According to PBEsol+DMFT, Al2RuZr (F-43m) has a highest long-lived on-site d-electron moment in the paramagnetic (PM) phase of 0.000 μB and a highest instantaneous on-site magnetic moment of the d electrons of 1.478 μB.
At the r²SCAN level, CaMgAu2 (P4/mmm) shows a lattice constant a of 3.470 Å, a length of lattice vector c of 6.827 Å, a mass density of 9.261 g/cm3, a mean NN distance of 2.929 Å, a minimum first-shell distance around Au of 2.864 Å and a distance from Au to its farthest first-shell neighbor of 3.470 Å.
According to GGA-PBEsol, Ga3In2Sb5 (R3m) has a Debye temperature ΘD from the average sound velocity of 221.6 K.
According to rVV10, TiSe2 (titanium diselenide) (P63mc) (+1.6% biaxial strain in (0001), no Poisson relaxation) has a minimum optical phonon frequency ω_min at the Γ point (imaginary modes negative) of 18.82 1/cm.
According to r²SCAN, AsGa2P (Pmn21) has a volume of 21.5 Å³ per atom.
According to HSE, MoRu4Co (R3) has a volume of 13.1 Å³ per atom.
According to HISS, CuIO6Sr (P312) (+0.75% [1-100] uniaxial strain) has a net spin moment of 0.22 Bohr magnetons per atom.
According to r²SCAN, Ca3Cu2Mg (P4/mmm) (-0.5% (100) biaxial strain) has a length of lattice vector c of 11.83 Å, a mass density of 3.018 g/cm3, a mean NN distance of 3.122 Å, a minimum first-shell distance around Ca of 3.040 Å and a distance from Ca to its farthest first-shell neighbor of 3.079 Å.
According to r2SCAN+D3(BJ)-ATM+SOC, AsGeLa2Pd2 (P-6m2) (external pressure of 1 GPa) has a volume of 22.3 Å³ per atom.
At the GGA-PBEsol level, As2BrO4Sm (P4/mmm) shows a volume of 14.5 Å³ per atom.
At the WC level, zincblende cadmium oxide shows a volume of 16.1 Å³ per atom. When CdO (Fm-3m) is measured, the volume is 12.95 Å³/atom (diffraction).
At the PBEsol+DMFT level, Ni3W (P63/mmc) shows a highest long-lived on-site d-electron moment in the paramagnetic (PM) phase of 0.059 μB, a highest instantaneous on-site magnetic moment of the d electrons of 1.056 μB and a quasiparticle mass renormalisation of 1.192.
At the HSE level, PtWZr6 (I4/mmm) (-0.8% [110] uniaxial strain) shows a minimum optical phonon frequency ω_min at the Γ point (imaginary modes negative) of 103.7 1/cm.
According to GGA-PBEsol, InS2Sc (P63/mmc) (-1.5% (0001) biaxial strain) has a calculated bandgap of 0.27 eV.
At the HSE level, O4SbTa (Pnc2) shows a volume of 13.5 Å³ per atom. When O4SbTa (Pnna) is measured, the volume is 13.37 Å³/atom (diffraction).
According to r²SCAN, La3N3Zn (P4/mmm) has a mass density of 6.847 g/cm3, a mean NN distance of 2.279 Å, a lattice constant a of 3.778 Å, a length of lattice vector c of 8.903 Å and an average of the 2 shortest interatomic distances from the Zn site of 1.942 Å.
At the GGA-PBEsol level, CoGa3La (I4mm) (fixed LaCoSi3 cell) shows a ρλ figure of merit for c-axis transport of 18.75 10⁻¹⁶ Ω m².
According to DD-r2SCANH, PtSSe (C2/m) has a calculated bandgap of 1.16 eV.
At the PET-OMAD-S (machine-learned potential) level, Al2GaMoSc2 (C2/m) (remark: without LO-TO splitting) shows a highest phonon wavenumber at q = 0 (without LO–TO splitting) of 420 1/cm.
According to PET-MAD-S 1.6 (machine-learned potential), ferroelectric orthorhombic hafnium oxide ([010] axis strained by -3%, remaining dimensions unchanged) has a strain energy of 13.35 meV per atom and a stress along the uniaxial loading direction (positive for tension) of -12.79 GPa.
At the QSGW level, B3 magnesium selenide (+2.25% biaxial strain in (111), no Poisson relaxation) shows a calculated minimum direct band gap of 4.697 eV. In experiments on unstrained MgSe (zincblende, F-43m), the band gap is 4.0 eV.
At the PET-MAD-S 1.6 (machine-learned potential) level, Ag2Zn3 (P-3m1) shows an elastic constant C44 of 13.04 GPa, an isotropic Poisson ratio (VRH) of 0.383, a vL (polycrystal) of 3.677 km/s, a transverse sound velocity vt of the polycrystalline aggregate of 1.603 km/s and a Debye temperature ΘD from the average sound velocity of 208.5 K.
According to GGA-PBEsol, AgCuIn2Te4 (I-4) (external pressure of 4 GPa) has a minimum optical phonon frequency ω_min at the Γ point (imaginary modes negative) of 26.95 1/cm.
At the MACE-MPA-0 (machine-learned potential) level, Cd6HfO8 (Fm-3m) (fixed Ca6HfO8 cell) shows a minimum optical phonon frequency ω_min at the Γ point (imaginary modes negative) of 51.68 1/cm.